1. C3H10Cd2N2Se2 [Cmc21]: r2SCAN+rVV10 G-modulus 7.2 GPa, modulus of elasticity 19.6 GPa, Poisson ratio (ν) 0.36, ρ$_{calc}$ 3.19 g/cm3, incompressibility K 23.2 GPa, A^U 1.4
2. thorium heptaphosphide (ThP$_{7}$) [P2$_{1}$2$_{1}$2$_{1}$]: DFT (r2SCAN) G-modulus 47.2 GPa, modulus of elasticity 120 GPa, Poisson ratio (ν) 0.27, ρ$_{calc}$ 4.90 g/cm3, incompressibility K 84.9 GPa, A^U 0.43
3. C$_{20}$H$_{28}$Cd$_{3}$N$_{2}$O$_{20}$ [P$\bar{1}$]: r2SCAN+rVV10 G-modulus 14.6 GPa, modulus of elasticity 38.1 GPa, Poisson ratio (ν) 0.30, ρ$_{calc}$ 2.38 g/cm3, incompressibility K 19.9 GPa, A^U 4.2
4. Sc2Mg2Ir4B [I4/mmm]: DFT (r2SCAN) G-modulus 58.3 GPa, modulus of elasticity 156 GPa, Poisson ratio (ν) 0.34, ρ$_{calc}$ 11.2 g/cm3, incompressibility K 162 GPa, A^U 1.5
5. CuCrV$_{4}$O$_{12}$ [C2]: r2SCAN+U G-modulus 33.8 GPa, modulus of elasticity 88.0 GPa, Poisson ratio (ν) 0.30, ρ$_{calc}$ 3.61 g/cm3, incompressibility K 73.4 GPa, A^U 0.23
6. YCu$_{2}$ScTe$_{4}$ [P2/m]: r2SCAN+rVV10 G-modulus 25.7 GPa, modulus of elasticity 65.7 GPa, Poisson ratio (ν) 0.28, ρ$_{calc}$ 5.98 g/cm3, incompressibility K 49.6 GPa, A^U 0.57
7. RbLuS$_{2}$ [R$\bar{3}$m]: r2SCAN+rVV10 G-modulus 33.0 GPa, modulus of elasticity 81.5 GPa, Poisson ratio (ν) 0.24, ρ$_{calc}$ 5.25 g/cm3, incompressibility K 51.4 GPa, A^U 0.58
8. CaFeB4 [Pbam]: DFT (r2SCAN) G-modulus 184 GPa, modulus of elasticity 414 GPa, Poisson ratio (ν) 0.12, ρ$_{calc}$ 4.09 g/cm3, incompressibility K 181 GPa, A^U 0.08
9. Ca2Fe2Ge2N [C2/m]: DFT (r2SCAN) G-modulus 50.4 GPa, modulus of elasticity 125 GPa, Poisson ratio (ν) 0.24, ρ$_{calc}$ 4.91 g/cm3, incompressibility K 79.3 GPa, A^U 0.62
10. Sc4RhCu2Al [R-3m]: DFT (r2SCAN) G-modulus 44.0 GPa, modulus of elasticity 115 GPa, Poisson ratio (ν) 0.31, ρ$_{calc}$ 5.17 g/cm3, incompressibility K 101 GPa, A^U 0.47
11. Pd7In [I4/mmm]: DFT (r2SCAN) G-modulus 40.7 GPa, modulus of elasticity 113 GPa, Poisson ratio (ν) 0.39, ρ$_{calc}$ 11.6 g/cm3, incompressibility K 173 GPa, A^U 3.6
12. WMnB [Pnma]: DFT (r2SCAN) G-modulus 203 GPa, modulus of elasticity 500 GPa, Poisson ratio (ν) 0.23, ρ$_{calc}$ 13 g/cm3, incompressibility K 307 GPa, A^U 0.31
13. AgMn$_{3}$Sn$_{2}$S$_{8}$ [R3m]: DFT (r2SCAN) G-modulus 17.5 GPa, modulus of elasticity 48.4 GPa, Poisson ratio (ν) 0.38, ρ$_{calc}$ 4.31 g/cm3, incompressibility K 68.4 GPa, A^U 2.9
14. SrPdIrO6 [P-31c]: DFT (r2SCAN) G-modulus 41.7 GPa, modulus of elasticity 110 GPa, Poisson ratio (ν) 0.32, ρ$_{calc}$ 6.38 g/cm3, incompressibility K 95.1 GPa, A^U 0.72
15. SrAg2O4 [I41/a]: DFT (r2SCAN) G-modulus 41.6 GPa, modulus of elasticity 110 GPa, Poisson ratio (ν) 0.32, ρ$_{calc}$ 6.34 g/cm3, incompressibility K 98.6 GPa, A^U 1.2
16. TlDyS$_{2}$ [R$\bar{3}$m]: r2SCAN+rVV10 G-modulus 30.7 GPa, modulus of elasticity 77.2 GPa, Poisson ratio (ν) 0.26, ρ$_{calc}$ 6.98 g/cm3, incompressibility K 53.5 GPa, A^U 0.63
17. Sc$_{4}$GaC$_{2}$Sb [P$\bar{6}$m2]: DFT (r2SCAN) G-modulus 66.9 GPa, modulus of elasticity 164 GPa, Poisson ratio (ν) 0.23, ρ$_{calc}$ 4.66 g/cm3, incompressibility K 101 GPa, A^U 0.08
18. W$_{3}$Mn$_{3}$B$_{4}$ [Amm2]: DFT (r2SCAN) G-modulus 196 GPa, modulus of elasticity 474 GPa, Poisson ratio (ν) 0.21, ρ$_{calc}$ 12.3 g/cm3, incompressibility K 272 GPa, A^U 0.22
19. Sc$_{8}$Ge$_{3}$BiTe$_{4}$ [R$\bar{3}$m]: DFT (r2SCAN) G-modulus 44.8 GPa, modulus of elasticity 111 GPa, Poisson ratio (ν) 0.24, ρ$_{calc}$ 5.57 g/cm3, incompressibility K 70.2 GPa, A^U 0.39
20. calcite-type scandium borate [R$\bar{3}$c]: DFT (r2SCAN) G-modulus 86.0 GPa, modulus of elasticity 222 GPa, Poisson ratio (ν) 0.29, ρ$_{calc}$ 3.44 g/cm3, incompressibility K 170 GPa, A^U 0.73; vs observed: density = 3.45 g/cm³ (calcite type), bulk modulus = 166 GPa (synchrotron powder XRD in a diamond anvil cell at room temperature)
21. CdZnSi2P4 [I-4]: DFT (r2SCAN) G-modulus 50.0 GPa, modulus of elasticity 126 GPa, Poisson ratio (ν) 0.26, ρ$_{calc}$ 3.70 g/cm3, incompressibility K 87.7 GPa, A^U 0.56
22. MgZr$_{3}$Ru$_{2}$ [P4/mmm]: DFT (r2SCAN) G-modulus 64.6 GPa, modulus of elasticity 165 GPa, Poisson ratio (ν) 0.28, ρ$_{calc}$ 7.42 g/cm3, incompressibility K 120 GPa, A^U 0.44
23. Ti2IrGa3 [P63/mmc]: DFT (r2SCAN) G-modulus 64.5 GPa, modulus of elasticity 168 GPa, Poisson ratio (ν) 0.30, ρ$_{calc}$ 8.91 g/cm3, incompressibility K 139 GPa, A^U 0.50
24. SrPt$_{3}$Au$_{2}$ [P6/mmm]: DFT (r2SCAN) G-modulus 58.4 GPa, modulus of elasticity 155 GPa, Poisson ratio (ν) 0.32, ρ$_{calc}$ 15.1 g/cm3, incompressibility K 146 GPa, A^U 0.21